DFT results

When triclinic FeIn8(PF6)7F6 [#1] is calculated with r2SCAN, the bulk modulus B is 13 GPa.

We ran r2SCAN on trigonal Ti3Tc2Pd [#164] and found that its net magnetization is 0.0 μ_B/atom.

We ran r2SCAN on monoclinic Ba3RuO6 [#14] and found that its bulk modulus B is 96 GPa.

We ran r2SCAN on a dilute Mn solute in C40 titanium disilicide [#180] and found that its E_sol(Mn) is -0.36 eV, its solution energy of Mn referenced to its chemical potential at saturation is 0.37 eV and its ΔV per Mn atom is -5.8 Å3.

We ran r2SCAN on ZrTi2O6 [Pbcn] and found that its volume per atom is 11 Å³ per atom.

When hexagonal La5Pb3 [#193] is calculated with LDA, the computed bandgap energy is 0.0 eV.

When LiMg7 [P-6m2] is calculated with r2SCAN, the computed bandgap energy is 0.0 eV.

We ran r2SCAN on full-Heusler Ni2NbGa and found that its density is 8.90 g cm⁻³, its decomposition energy (negative if stable) is 40 meV/atom, its E_coh is 5.00 eV atom⁻¹ and its DOS at EF is 0.52 per eV per atom.

When MgB7 [Imma] is calculated with r2SCAN, the computed bandgap energy is 1.7 eV. As measured, MgB7 (Imma) has a band gap of 1.9 eV (single crystal, UV-vis spectroscopy).

When the (0 1 0) surface plane of orthorhombic Pr2Al2Ge [#63] is calculated with r2SCAN, the specific surface energy is 0.7 J/m2.

When the (0 1 0) surface plane of monoclinic SrGeSe2 [#14] is calculated with r2SCAN, the specific surface energy is 0.3 J/m2.

We ran r2SCAN on the (10-11) surface plane of hexagonal ScTaN2 [#194] and found that its specific surface energy is 2.6 J/m2.

When the (0 0 1) surface plane of monoclinic InSn16(BF4)7F28 [#8] is calculated with r2SCAN+rVV10 (remark: perhaps lowered by a distortion), the specific surface energy is 0.2 J/m2.

When orthorhombic LaAuO3 [#57] is calculated with the study of doping limits (r2SCAN, against HSE06's band edges), the n-type Fermi-level limit below EC is 0.77 eV and the VBM-referenced Fermi energy at the hole-doping limit is 0.12 eV.

We ran HSE06 on a neutral vacancy on the O sublattice in cubic strontium metasilicate (SrSiO3) [#221] and found that its vacancy-induced change in total magnetic moment is 0.00 μB.

We ran r2SCAN+D4 on the (10-2) surface of Bi3SbTe6 [P21/m] and found that its ionization potential is 5.1 eV.

When the (3 1 0) surface plane of cubic Ti3InN [#221] is calculated with r2SCAN, the specific surface energy is 1.9 J/m2.

We ran r2SCAN+rVV10 on CdZn3Te4 [P-4m2] and found that its shear modulus G is 21 GPa and its Young's modulus is 56 GPa.

When monoclinic Mn3Pd7 [#12] is calculated with r2SCAN, the average formation energy E_f for a vacancy set is 1.39 eV.

We ran HSE06 on monoclinic SrAlSiN3 [#4] and found that its computed lowest direct bandgap is 4.76 eV, its computed Eg^SOC is 4.63 eV, its density is 4.20 g cm⁻³ and its decomposition energy (negative if stable) is 6 meV/atom. As measured, SrAlSiN3 (orthorhombic, Cmc21) has a density of 4.145 g/cm³ (calculated from X-ray cell).

We ran r2SCAN+rVV10 on Tb2NiBi4 [P-4m2] (remark: 4f moments left out) and found that its net magnetization is 0.0 μ_B/atom.

We ran r2SCAN on GdGaGe [P3m1] and found that its shear modulus G is 50 GPa and its Young's modulus is 123 GPa.

We ran r2SCAN on trigonal Na4Ti5O12 and found that its net magnetization is 0.0 μ_B/atom.

When rhombohedral cuprous selenocyanate (CuSeCN) [#160] is calculated with r2SCAN, the net magnetization is 0.0 μ_B/atom.

When the (0 4 1) surface plane of orthorhombic Ca2Au2Bi [#65] is calculated with r2SCAN+rVV10, the electron work function is 3.4 eV.

When monoclinic In2HfS3 [#11] is calculated with HSE06, the E_f is -1.1 eV atom⁻¹.

We ran r2SCAN+U on Lu24Cu7MoO48 [P1] (remark: the magnetic order is undecided) and found that its largest atomic magnetic moment is 0.67 μB, its saturation magnetic polarisation Js is 0.01 T and its energy by which FM order is favored over the best competing order is -1 meV per magnetic atom.

When the (1 0 1) surface plane of orthorhombic LuPt2Si [#62] is calculated with PBEsol, the electron work function is 3.4 eV.

When rhombohedral Bi2Sn3Te2S4 [#166] is calculated with r2SCAN+rVV10, the volume per atom is 28 Å³ per atom.

We ran r2SCAN on Sc2Ti2O7 [Fd-3m] and found that its density is 4.21 g cm⁻³, its decomposition energy (negative if stable) is 88 meV/atom and its E_coh is 6.86 eV atom⁻¹.

When tetragonal Mn7GaN2 [#123] is calculated with r2SCAN (remark: the magnetic order is undecided), the largest atomic magnetic moment is 4.20 μB, the saturation magnetic polarisation Js is 0.92 T, the absolute value of the spin polarization at EF is 45 % and the energy by which FM order is favored over the best competing order is -96 meV per magnetic atom. Measurements on Mn3.5Ga0.5N (alloy, perovskite, Pm-3m) find a saturation moment per atom of 0.143 μB (0 K).

We ran r2SCANh on triclinic Be16Ge8Si8P31N [#1] and found that its volume per atom is 17 Å³ per atom.